DFT results

Within AM05, Ge₅S₂Se₃ (I4/mmm) (remark: without LO-TO splitting) is found to have a highest phonon wavenumber at q = 0 (without LO–TO splitting) of 213 cm⁻¹.
Within MACE-MPA-0 (machine-learned potential), Pd₂AgZn (P4/mmm) (remark: without LO-TO splitting) is found to have a highest phonon wavenumber at q = 0 (without LO–TO splitting) of 181 cm⁻¹.
InGa₃PSb₂As (Pmm2) (-3% axial strain in the [001] direction) was studied in SevenNet-l3i5 (machine-learned potential) (remark: without LO-TO splitting), where its highest phonon wavenumber at q = 0 (without LO–TO splitting) equals 319 cm⁻¹.
Ti₄Mg₃ (P6/mmm) was studied in PET-MAD-S 1.6 (machine-learned potential) (remark: without LO-TO splitting), where its highest phonon wavenumber at q = 0 (without LO–TO splitting) equals 491 cm⁻¹.
In₃BN₄ (P4̄3m) was studied in PBEsol (remark: without LO-TO splitting), where its highest phonon wavenumber at q = 0 (without LO–TO splitting) equals 685 cm⁻¹.
Within r2SCAN, GeSi5C6 (Pmm2) (remark: without LO-TO splitting) is found to have a highest phonon wavenumber at q = 0 (without LO–TO splitting) of 911 cm⁻¹.
Within PET-OMat-S (machine-learned potential), CaLaZn2As2 (P-3m1) (remark: without LO-TO splitting) is found to have a highest phonon wavenumber at q = 0 (without LO–TO splitting) of 213 cm⁻¹.
Within PBEsol, BaCaOS (P6₃mc) (remark: without LO-TO splitting) is found to have a highest phonon wavenumber at q = 0 (without LO–TO splitting) of 540 cm⁻¹.
Within BEEF-vdW, In₄Sb₃P (Cm) (+2% axial strain in the [001] direction) (remark: without LO-TO splitting) is found to have a highest phonon wavenumber at q = 0 (without LO–TO splitting) of 256 cm⁻¹.
BaSeSO₆ (R3) (+1.6% (0001) biaxial strain) was studied in r2SCAN+D3(BJ) (remark: without LO-TO splitting), where its highest phonon wavenumber at q = 0 (without LO–TO splitting) equals 1251 cm⁻¹.
Within r2SCAN, gamma-TaNO (-4.5% axial strain in the [001] direction) (remark: without LO-TO splitting) is found to have a highest phonon wavenumber at q = 0 (without LO–TO splitting) of 975 cm⁻¹. Experiment gives unstrained TaNO (P21/c) a highest zone-centre phonon of 835 cm⁻¹ (powder, Raman at ambient conditions).
Within PBEsol, Hf₂VMo₂ (R3̄m) (remark: without LO-TO splitting) is found to have a highest phonon wavenumber at q = 0 (without LO–TO splitting) of 218 cm⁻¹.
Within LDA, BaAg₂ (P6/mmm) (remark: without LO-TO splitting) is found to have a highest phonon wavenumber at q = 0 (without LO–TO splitting) of 145 cm⁻¹.
Within r2SCAN, InZnGa6 (P4/mmm) (remark: without LO-TO splitting) is found to have a highest phonon wavenumber at q = 0 (without LO–TO splitting) of 155 cm⁻¹.
Within MACE-MPA-0 (machine-learned potential), Hf3TaC4 (Cmmm) (remark: without LO-TO splitting) is found to have a highest phonon wavenumber at q = 0 (without LO–TO splitting) of 723 cm⁻¹.
Within rev-vdW-DF2, MgAuCuSn (F-43m) (remark: without LO-TO splitting) is found to have a highest phonon wavenumber at q = 0 (without LO–TO splitting) of 198 cm⁻¹.